{"formula": "monoclinic Ge2O9Sb2", "sg": "C2/c", "xc": "r2SCAN", "bulk modulus [GPa]": 183}
{"formula": "orthorhombic CuSi2Ti2Zn", "sg": "Pmn2_1", "xc": "r2SCAN", "density [g/cm³]": 5.54, "energy above competing phases [meV/atom]": 68, "cohesive energy [eV/atom]": 4.51, "states at Fermi level [per eV per atom]": 0.46}
{"formula": "orthorhombic Cr2O7Sr5", "sg": "Immm", "xc": "r2SCAN", "density [g/cm³]": 5.12, "energy above competing phases [meV/atom]": 11, "cohesive energy [eV/atom]": 5.29}
{"formula": "trigonal Be2MgN2(11-20) surface", "sg": "P-3m1", "case": "atoms: as cut", "xc": "r2SCAN+rVV10", "semilocal ionisation energy [eV]": 5.34, "semilocal electron affinity [eV]": 0.58}
{"formula": "cubic Be4O7Te", "sg": "F-43m", "experiment": "volume = 9.06 Å³/atom (diffraction)", "xc": "r2SCAN", "volume [Å³ per atom]": 9.1}
{"formula": "tetragonal AgIn3Mn3PdRh4", "sg": "P4/nmm", "xc": "r2SCAN", "shear modulus [GPa]": 58, "Young's modulus [GPa]": 154}
{"formula": "tetragonal GdN4PSi", "sg": "I-4", "xc": "r2SCAN+U, at the ground state's structure", "estimated depth of Ce³⁺'s 5d level below the conduction band [eV]": 0.71}
{"formula": "tetragonal Al10Ga4O32Sr12Te", "sg": "I-4", "case": "sodium atom occupying a strontium lattice site", "xc": "the study of a defect (r2SCAN, against HSE06's band edges, with one trapped carrier's self-interaction removed)", "dopant's formation energy in mid-gap [eV]": 0.29}
{"formula": "Al2TeO6", "sg": "P-31m", "xc": "HSE06", "volume [Å³ per atom]": 9.2}
{"formula": "orthorhombic AsBeGaTe", "sg": "Pmm2", "xc": "r2SCAN+rVV10", "density [g/cm³]": 5.19, "cohesive energy [eV/atom]": 3.51}
{"formula": "tetragonal NNbSc", "sg": "P4/nmm", "xc": "r2SCAN", "shear modulus [GPa]": 56, "Young's modulus [GPa]": 152}
{"formula": "cubic Ba8Hf3O24Sb4(100) surface", "sg": "Pm-3m", "xc": "r2SCAN", "remark": "may be polar", "surface energy [J/m²]": 1.44}
{"formula": "orthorhombic CaO5Ti2", "sg": "Pbam", "case": "put: donor, on: anion, density: saturated, kelvin: 300, level: hse06-edges", "xc": "py-sc-fermi, on r2SCAN's energies with HSE06's band edges", "remark": "or more", "log10 of the dissolved donor atoms per cm³": 21.4}
{"formula": "Nd3Ni7B2", "sg": "P63/mmc", "xc": "r2SCAN", "volume [Å³ per atom]": 13.8}
{"formula": "rhombohedral BeSeTeZn(11-20) surface", "sg": "R3m", "case": "slab: large", "xc": "the study of adsorption in HSE06 (starting from r2SCAN's structures)", "adsorption energy of CO by HSE06 [eV]": -0.62}
{"formula": "Sr2CuO3", "sg": "Immm", "experiment": "ordered moment = 0.06 μB (for Cu)", "xc": "r2SCAN+U", "largest atomic moment [μB]": 0.53, "magnetisation [T]": 0.00, "lead of parallel spins over the best other order [meV per magnetic atom]": -175}